With r²SCAN, we obtain for monoclinic Au2F8LiNa (space group C2/m) (+1.2% biaxial strain parallel to (001)) a theoretical min. direct gap of 2.717 eV.
Calculations on Pb2ScNbO6 (space group R-3) with vdW-DF3-opt2 yield a theoretical min. direct gap of 2.673 eV. Experiment gives Pb2ScNbO6 (alloy, Pm-3m) a band gap of 3.2 eV (optical absorption edge).
Calculations on Mg2SeTe (space group R-3m) (+1% uniaxial strain along [1-100], other dimensions held) with DD-RSH-CAM yield a theoretical min. direct gap of 2.060 eV.
With LAK, we obtain for orthorhombic S3Se3Y4 (space group Pmc21) (at the lattice parameters of La4Se3S3) (remark: doubtful: a control may not isolate what it is meant to, or may not be quite as described) a theoretical min. direct gap of 1.679 eV.
Calculations on tetragonal Co2NbSi2Ta (space group P-4m2) (-1.5% biaxial strain parallel to (001)) with DD-r²SCANH+SOC (remark: doubtful: the step to a band edge, which was taken from another method's bands, may not hold here) yield a theoretical min. direct gap of 1.709 eV.
Calculations on tetragonal BaBi2Mn2 (space group I4/mmm) (P = 0.5 GPa) with HSE yield a theoretical min. direct gap of 0.950 eV and a maximum spin magnetic moment on a single atom of 4.379 μB. As measured, BaBi2Mn2 (I4/mmm) has an ordered moment of 3.83 μB (for Mn, at 4 K, by neutron diffraction, on a single crystal).
Calculations on cubic HgMg3Se4 (space group P-43m) (+2.4% biaxial strain parallel to (111)) with HSE yield a theoretical min. direct gap of 2.049 eV.
Calculations on Al2BP3 (space group I-4m2) with HSE06@PBE yield a theoretical min. direct gap of 1.809 eV.
With DD-RSH-CAM, we obtain for hexagonal BaCdOSe (space group P63mc) a theoretical min. direct gap of 3.151 eV.
Calculations on rhombohedral O3SiZn (space group R3c) with PBEsol+U yield a theoretical min. direct gap of 3.845 eV.
With RS-DDH, we obtain for rhombohedral BaO3Ti (+3% biaxial strain parallel to (10-10)) a theoretical min. direct gap of 4.796 eV. As measured, unstrained BaO3Ti (P4mm) has a smallest direct gap of 3.05 eV (298 K, optical absorption).
Calculations on hexagonal SiSn (space group P-6m2) (+2% biaxial strain parallel to (0001)) with M06-SX yield a theoretical min. direct gap of 0.410 eV.
Calculations on tetragonal AgGaGeSe4 (space group I-4) (+1.2% axial strain in the [100] direction) with GW (G0W0@HSE06) yield a theoretical min. direct gap of 2.574 eV. Measurements on unstrained Ag0.5Ga0.5Ge0.5Se2 (alloy, I-42d) find a band gap of 1.86 eV.
With HSE, we obtain for Ga4AlPAs4 (space group R3m) (-2.25% biaxial strain in the (0001) plane) a theoretical min. direct gap of 1.758 eV, an E(ε) − E(0) of 13.12 meV atom⁻¹ and an average in-plane stress (σxx + σyy)/2 (tensile > 0) of -4.314 GPa.
With MS2, we obtain for cubic CdF6Tl2Zn (space group Fm-3m) (at the lattice parameters of Cs2CdZnF6) a theoretical min. direct gap of 4.036 eV.
Calculations on tetragonal Ba4Ge3O10 (space group I4/mmm) (at the lattice parameters of Ba4Sn3O10) with HSE yield a theoretical min. direct gap of 1.505 eV.
Calculations on Li3NbSe2Te2 (space group Cmm2) with HSE yield a theoretical min. direct gap of 2.827 eV, a hole effective mass (harmonic mean over directions) of 1.168 m_e, a G_Hill of 5.24 GPa, an E_Hill of 13.23 GPa, a Hill-averaged Poisson ratio of 0.262 and an aggregate compressional wave velocity VP of 2.237 km/s.
Calculations on tetragonal Mg2SSe (space group P-4m2) with GGA-PBEsol yield a theoretical min. direct gap of 2.707 eV.
With GLLB-SC, we obtain for CdSiN2 (space group I-42d) a theoretical min. direct gap of 3.493 eV.
Calculations on tetragonal Hf3O8Sn (space group I-42m) with DD-RSH-CAM yield a theoretical min. direct gap of 6.880 eV.
With HSE, we obtain for O2Ti-II (space group Pbcn) a theoretical min. direct gap of 4.256 eV. Experiment gives O2Ti (anatase, I41/amd) a smallest direct gap of 3.98 eV (experiment quoted from earlier work).
With HSE, we obtain for SrBe2P2 (space group P-3m1) a theoretical min. direct gap of 1.796 eV.
With HSE, we obtain for tetragonal Ba2N4TiZr (space group P4mm) a theoretical min. direct gap of 1.956 eV.
Calculations on ScInPbCl6 (space group P312) with r²SCAN yield a theoretical min. direct gap of 3.223 eV.
With HSE, we obtain for monoclinic Ba2H7Re (space group Cm) a theoretical min. direct gap of 2.611 eV.
With HISS, we obtain for orthorhombic AlLaO3 (space group Imma) a theoretical min. direct gap of 6.005 eV. Measurements on AlLaO3 (perovskite, R-3c) find a band gap of 5.6 eV.
Calculations on triclinic Na2Rb2S3SeZr (space group P1) with HSE yield a theoretical min. direct gap of 4.015 eV.
Calculations on monoclinic Li2O3Pt (space group C2/m) (P = 15 GPa) with r²SCAN yield a theoretical min. direct gap of 2.603 eV. Experiment gives Li2O3Pt (C2/m) at ambient pressure a band gap of 2.3 eV (UV-visible reflectance).
Calculations on monoclinic Hg2MgS3 (space group Cc) (+1.2% axial strain in the [010] direction) with r²SCAN yield a theoretical min. direct gap of 0.998 eV.
With LDA, we obtain for AlN (space group F-43m) (+2% biaxial strain in the (001) plane) a theoretical min. direct gap of 4.192 eV. As measured, AlN (F-43m) has a smallest direct gap of 5.93 eV (film, spectroscopic ellipsometry).
With HSE, we obtain for trigonal B2GaP3 (space group P3m1) a theoretical min. direct gap of 2.071 eV and a hole effective mass (harmonic mean over directions) of 0.283 m_e.
With B1WC, we obtain for Sn2HfSiO8 (space group Cmmm) a theoretical min. direct gap of 3.804 eV.